Computed values

MnP-type IrSi (Pnma) by DFT (LDA) (remark: doubtful: it includes the strain energy of another functional's geometry) → enthalpy of formation -0.73 eV per atom [lab value: formation enthalpy -128.8 kJ/mol (powder, high-temperature direct synthesis calorimetry)]
SrMg2CO (P3m1, no. 156) by DFT-PBEsol → enthalpy of formation -0.75 eV per atom
MgZn4O5 (C2/m) by DFT (LDA) (remark: doubtful: it includes the strain energy of another functional's geometry) → enthalpy of formation -2.00 eV per atom
CdInAlO4 (Imma, no. 74) by DFT-PBE → enthalpy of formation -1.91 eV per atom